First-principles data

DFT-PBE predicts that Li2GeO3 in Cmc21 (-0.5% biaxial strain in the (010) plane) has a V/N of 10.9 A^3/atom. As measured, unstrained Li2GeO3 (Cmc21) has a volume of 10.66 Å³/atom (diffraction).